DFT results

[GGA-PBEsol] Ta4Au in Fmmm, #69: volume = 17.4 A^3/atom
[DFT-LDA] YNiHgGe2 in I-4m2, #119: volume = 17.5 A^3/atom
[r2SCAN meta-GGA] A15 V3Ir, [001] axis strained uniaxially by +3%: volume = 13.7 A^3/atom; vs experiment: unstrained V3Ir (Pm-3n): volume 13.70 Å³/atom (diffraction)
[HISS] wurtzite ZnO in P63mc, #186: volume = 11.7 A^3/atom; vs experiment: volume 11.90 Å³/atom (293 K, diffraction)
[r2SCAN meta-GGA] In4AlP4As in Imm2, +1.5% biaxial strain in the (010) plane: volume = 25.6 A^3/atom
[r2SCAN+SOC] Ba2InO4 in I4/mmm: volume = 16.9 A^3/atom
[HSE06 hybrid DFT] Mg2GeZn2O5 in R3m, #160: volume = 12.7 A^3/atom
[r2SCAN meta-GGA] Sr2ZnAs2 in P3m1: volume = 29.6 A^3/atom
[rev-vdW-DF2] TiGeO4 in I-4m2, +1.2% biaxial strain in the (001) plane: volume = 11.5 A^3/atom
[r2SCAN meta-GGA] TiAlSi in P3212, #153: volume = 15.2 A^3/atom
[GGA-PBEsol] NaLiZrSe3 in C2/m, +0.8% biaxial strain in the (001) plane: volume = 22.0 A^3/atom
[DFT-LDA] Al4GaN3O3 in Pmm2, #25: volume = 11.3 A^3/atom
[rVV10] LaSiAl in P63/mmc, #194: volume = 23.3 A^3/atom
[r2SCAN meta-GGA] Na2AuCoO4 in Cm: volume = 13.8 A^3/atom
[MACE-MPA-0 (machine-learned potential)] CaFeCoSiP in Imm2: volume = 14.7 A^3/atom
[WC] NbMo5 in Cmmm, #65: volume = 15.8 A^3/atom
[r2SCAN meta-GGA] MgHgSn2P4 in I-4, -0.8% uniaxial strain along [001]: volume = 25.2 A^3/atom
[rVV10] BiBr3 in C2/m, #12, under biaxial strain of -0.5% in the (001) plane: volume = 35.3 A^3/atom; vs experiment: unstrained BiBr3 (C2/m): volume 36.37 Å³/atom (diffraction)
[GGA-PBEsol] RuPt2Al4 in R-3m, #166, [0001] axis strained uniaxially by -1%: volume = 14.9 A^3/atom
[r2SCAN meta-GGA] B2 RuAl in Pm-3m, #221, [111] axis strained uniaxially by -3%: volume = 13.1 A^3/atom; vs experiment: unstrained RuAl (Pm-3m): volume 13.39 Å³/atom (diffraction)
[r2SCAN meta-GGA] ordered Mn2Ga0.5Al0.5 in Cmmm, #65, under biaxial strain of -1.2% in the (001) plane: volume = 11.1 A^3/atom
[r2SCAN meta-GGA] half-Heusler VCoSn in F-43m, #216: volume = 16.0 A^3/atom
[GGA-PBEsol] In3AlN3As in P3m1, #156: volume = 17.0 A^3/atom
[vdW-DF2] NaCl-type CsF: volume = 28.2 A^3/atom; vs experiment: volume 27.11 Å³/atom (diffraction)